Computed values

PBEsol+U predicts that MgCd2Zn2Te5 (R3m, no. 160) has a volume per atom of 31.4 Å^3/atom.

Experimentally, Pd (Fm-3m) has a volume of 14.75 Å³/atom (diffraction). DFT (LDA) gives hcp Pd (P63/mmc, no. 194) a volume per atom of 14.2 Å^3/atom.

As measured, CdP2 (P43212) has a volume of 23.04 Å³/atom (diffraction). r2SCAN-L predicts that beta-CdP2 (P43212) has a volume per atom of 23.5 Å^3/atom.

DFT-r2SCAN predicts that NbV3Ni2 (Fmm2) has a volume per atom of 13.4 Å^3/atom.

DFT-r2SCAN gives Ag2CdGeTeSe3 (Cm, no. 8) a volume per atom of 27.8 Å^3/atom.

DFT-r2SCAN predicts that YInAl2N4 (I-4, no. 82) has a volume per atom of 13.2 Å^3/atom.

PET-MAD-S 1.6 (machine-learned potential) gives Zn2ScPd2 (C2/m, no. 12) a volume per atom of 15.8 Å^3/atom.

Experimentally, Mg2SiO4 (Pnma) at ambient pressure has a volume of 10.37 Å³/atom (295 K, diffraction). rigid-ion Morse (force field) gives Mg2SiO4 (Cmc21, no. 36) (under an applied pressure of 10 GPa) a volume per atom of 8.7 Å^3/atom.

MS1 gives ZrPtIn (F-43m, no. 216) a volume per atom of 21.7 Å^3/atom.

HSEsol predicts that BaCa4Cd (P4/mmm, no. 123) (-1.5% (001) biaxial strain) has a volume per atom of 40.0 Å^3/atom.

DFT (LDA) predicts that SrBaBr2 (R-3m) has a volume per atom of 42.6 Å^3/atom.

PET-OMAD-S (machine-learned potential) predicts that Zr3VC4 (Cmmm, no. 65) has a volume per atom of 11.7 Å^3/atom.

rVV10 gives ReSSe (P-3m1, no. 164) a volume per atom of 19.3 Å^3/atom.

DFT-r2SCAN gives RbZnP (P63/mmc, no. 194) a volume per atom of 26.1 Å^3/atom.

Measurements on unstrained FeO2 (P1) find a volume of 14.21 Å³/atom (diffraction). DFT-r2SCAN gives FeO2 (P42nm, no. 102) (uniaxial [100] strain of +0.8%) a volume per atom of 8.8 Å^3/atom.

DFT-PBEsol gives In5GaP4Sb2 (C222, no. 21) a volume per atom of 27.2 Å^3/atom.

DFT-r2SCAN gives HfSnO4 (Cmmm, no. 65) a volume per atom of 12.4 Å^3/atom.

DFT-r2SCAN predicts that RbKPdBr2Cl2 (P2/m, no. 10) has a volume per atom of 33.0 Å^3/atom.

DFT-r2SCAN predicts that Li2BaCaP2 (P-3m1, no. 164) has a volume per atom of 22.1 Å^3/atom.

PBEsol+D4 gives BaLaNO (R3m, no. 160) (+0.5% (10-10) biaxial strain) a volume per atom of 19.2 Å^3/atom.

DFT (LDA) predicts that HfZr3N (Pm-3m, no. 221) has a volume per atom of 17.7 Å^3/atom.

PET-MAD-S 1.6 (machine-learned potential) predicts that Ga3AlP4 (Amm2) has a volume per atom of 20.3 Å^3/atom.

PET-OMat-S (machine-learned potential) gives K3AgC4N4 (R3c, no. 161) a volume per atom of 21.3 Å^3/atom.

When unstrained NbB (Cmcm) is measured, the volume is 11.39 Å³/atom (diffraction). DFT-HSE06 predicts that CrB-type NbB (Cmcm, no. 63) (+4.5% (010) biaxial strain) has a volume per atom of 12.1 Å^3/atom.